Computed values

Ba₃CrN₃ in P6₃/m, No. 176 by DFT (r2SCAN) => volume 23 Å³/atom
LaAcB₄C₂ in R-3m, No. 166 by DFT (r2SCAN) => calculated band gap 0.0 eV
(110) LiMgNiSb surface in F-43m, No. 216 by RPBE => adsorption energy of H by RPBE -0.43 eV
Bi₂SF₄ in C2/m, No. 12 by r²SCAN+rVV10 => net moment 0.0 μB/atom
Sr2AlCrO5 in Ima2, ion: Cu, by: interstitial, directions: 1 by r²SCAN (on a learned potential's structures, which DFT didn't relax again where its forces were small, with any size correction from that potential's own relaxations) => migration barrier for interstitial Cu along the easiest path 0.96 eV
MoTe₂O₇ in P2₁/c, No. 14 by hybrid DFT (HSE06) => calculated band gap 3.5 eV
BaMg2Pd in Cmcm by DFT (r2SCAN) => density 4.43 g/cm³, energy above competing phases -24 meV/atom, cohesive energy 2.82 eV/atom, states at Fermi level 0.60 per eV per atom
Rb24La7ReO24 in Pm by r²SCANh => volume 25 Å³/atom
MnNi8Zn3N3 in Pmmm by DFT (r2SCAN) => volume 11 Å³/atom
Sr₉Bi₂Te₆ in P2₁/c, No. 14, Te vacancy by the study of a defect (r²SCAN+rVV10, against HSE06's band edges) => defect's formation energy in mid-gap, under the growth that favours it 0.47 eV
MgBe2N2 in P-3m1 by r²SCAN+rVV10 => volume 8 Å³/atom; vs lab value: volume = 7.70 Å³/atom (diffraction)
FeVSi₂₂O₄₈ in P1, No. 1 by DFT (r2SCAN) (remark: the magnetic order is undecided) => net moment 0.1 μB/atom
YPtNbO₆ in Pna2₁, No. 33 by DFT (r2SCAN) => density 7.25 g/cm³, energy above competing phases 56 meV/atom, cohesive energy 6.16 eV/atom
Ca₇Cd₄As₄Te₅ in R-3m, No. 166, neutral Te vacancy by r²SCAN+rVV10 => change of the net moment by a vacancy 0.00 μB
Zn₃BeTe₄ in Pmn2₁, No. 31, substitutional P on the Te site by a hydrogen-like model (on r²SCAN+rVV10's band mass) (remark: a hydrogen-like estimate) => defect's acceptor level, above the valence-band top 0.08 eV, defect's deepest level, from the nearer band edge 0.08 eV
LiGdMg₆Ga₈Al₈O₃₂ in P1, No. 1 by DFT (r2SCAN) => volume 10 Å³/atom